DFT results

TaS2, two-dimensional crystal | DFT-LDA (remark: without LO-TO splitting) | top optical phonon 381 cm-1
trigonal Al2Ni (P-3m1, no. 164), +1.5% biaxial strain parallel to (0001), zero out-of-plane strain | r²SCAN (remark: without LO-TO splitting) | top optical phonon 358 cm-1
Bi2Te3, two-dimensional crystal, +1% in-plane biaxial strain | GGA-PBEsol (remark: without LO-TO splitting) | top optical phonon 144 cm-1
Al3InAs4 (P-43m), on the lattice of InGa3As4 | DFT-LDA (remark: without LO-TO splitting) | top optical phonon 369 cm-1
rhombohedral WAlN2 (R-3m, no. 166) | PET-MAD-S 1.6 (machine-learned potential) (remark: without LO-TO splitting) | top optical phonon 797 cm-1
Mg6S3SeTe2 (P3m1) | PET-OMAD-S (machine-learned potential) (remark: without LO-TO splitting) | top optical phonon 370 cm-1
GaP, (001) plane strained biaxially by +0.8% | PBE+D3 (remark: without LO-TO splitting) | top optical phonon 356 cm-1; vs lab value: unstrained GaP (F-43m): highest zone-centre phonon 364.2 cm⁻¹ (far-infrared ellipsometry)
trigonal Zn2YSi2 (P-3m1, no. 164) | PET-OMat-S (machine-learned potential) (remark: without LO-TO splitting) | top optical phonon 304 cm-1
WC-type TaC | PET-MAD-S 1.6 (machine-learned potential) (remark: without LO-TO splitting) | top optical phonon 432 cm-1
calcite-type MgCO3, (0001) plane strained biaxially by +1% | optB88-vdW (remark: without LO-TO splitting) | top optical phonon 1399 cm-1; vs lab value: unstrained MgCO3 (R-3c): highest zone-centre phonon 1446 cm⁻¹ (single crystal, Raman)
cubic perovskite MoBaO3 (Pm-3m, no. 221), external pressure of 4 GPa | GGA-PBE (remark: without LO-TO splitting) | top optical phonon 554 cm-1
SiGe (P3m1), -0.75% uniaxial strain along [0001] | PET-OMat-S (machine-learned potential) (remark: without LO-TO splitting) | top optical phonon 472 cm-1; vs lab value: Si0.5Ge0.5 (diamond-type random alloy, Fd-3m): highest zone-centre phonon 490 cm⁻¹ (film, 300 K, Raman scattering)